HSE run on wurtz-stannite Ag2CdS4Si, germanium incorporated on the cadmium sublattice, 1 out of 4 finished: theoretical maximum bandgap in the neighbourhood of the Fermi energy = 2.320 eV, theoretical electronic gap between occupied and empty levels = 2.320 eV [observed: undoped Ag2CdS4Si (Pmn21): band gap = 2.56 eV (powder, diffuse reflectance)]
DFT-LDA run on Br3InMg [Pnma] finished: theoretical maximum bandgap in the neighbourhood of the Fermi energy = 1.879 eV, theoretical electronic gap between occupied and empty levels = 1.879 eV
HSE run on AlCdCuS3 [Cm], neutral sulfur vacancy defect (next to 2 Al, 1 Cd and 1 Cu), periodic cell with 36 atoms finished: theoretical maximum bandgap in the neighbourhood of the Fermi energy = 1.465 eV, theoretical electronic gap between occupied and empty levels = 1.465 eV
M06-2X run on HgO4Zn3 [Pmn2_1], selenium incorporated on the oxygen sublattice (site 2 of 3), 1 out of 16 (remark: doubtful) finished: theoretical maximum bandgap in the neighbourhood of the Fermi energy = 4.059 eV, theoretical electronic gap between occupied and empty levels = 4.059 eV
HSE run on mcbirneyite (Cu3O8V2) finished: theoretical maximum bandgap in the neighbourhood of the Fermi energy = 2.915 eV, theoretical electronic gap between occupied and empty levels = 2.915 eV, maximum site-projected spin moment = 0.761 μ_B [observed: band gap = 2.18 eV (powder, diffuse reflectance)]
r2SCANh run on Ag2BGaO4 [I-4], nickel incorporated on the silver sublattice (site 2 of 2), x_Ni = 12.5% finished: theoretical maximum bandgap in the neighbourhood of the Fermi energy = 0.554 eV, theoretical electronic gap between occupied and empty levels = 0.416 eV, total magnetic moment per cell = 1.002 μ_B, maximum site-projected spin moment = 1.049 μ_B
r²SCAN run on Ga2S2Te [I4_1md], palladium incorporated on the gallium sublattice, 1 out of 12 finished: theoretical maximum bandgap in the neighbourhood of the Fermi energy = 1.728 eV, theoretical electronic gap between occupied and empty levels = 0.176 eV
HSE run on Cd3HgS2Se2 [R3m], lithium incorporated on the mercury sublattice, 1 out of 4 finished: theoretical maximum bandgap in the neighbourhood of the Fermi energy = 1.511 eV, theoretical electronic gap between occupied and empty levels = 0.000 eV